Simulation summary

With r2SCAN, we obtain for orthorhombic PtSi a cell volume per atom of 15.1 Å^3/atom. As measured, it has a volume of 14.79 Å³/atom (diffraction).

Calculations on NbN [No. 194] (fixed HfN cell) with PBE (remark: without LO-TO splitting) yield a top zone-centre optical mode of 603 cm-1.

With PBEsol, we obtain for Ge9SnSi2 [Cm] (+3% uniaxial strain along [010]) a cell volume per atom of 23.7 Å^3/atom.

With PBEsol+D3(BJ), we obtain for InAlAs2 [P3m1] a bulk modulus of 68 GPa.

Calculations on CoNiGeSi [No. 25] (under uniaxial strain of +0.8% in the [001] direction) with WC yield an electronic density of states near the Fermi level (within about 0.2 eV) of 0.524 states/eV per atom and an average band velocity magnitude at E$_F$ of 3.125 10⁵ m/s.

With PBEsol, we obtain for YTaO$_4$ [No. 119] a cell parameter a of 3.987 Å, a c lattice constant of 11.01 Å, a crystal density of 6.333 g/cc and a mean NN distance of 2.011 Å. In experiments on YTaO4 (phase not stated), the density is 7.5 g/cm³ (Nb-activated phosphor).

With PBEsol, we obtain for Ta2Zr4CN5 [P3m1] (on the lattice of Ta2Mo4CN5) a theoretical bandgap energy of 0.00 eV.

Calculations on CaZrNi$_4$Ge$_4$ [No. 12] (under biaxial strain of +1% in the (100) plane) with PBE yield an electronic density of states near the Fermi level (within about 0.2 eV) of 0.660 states/eV per atom.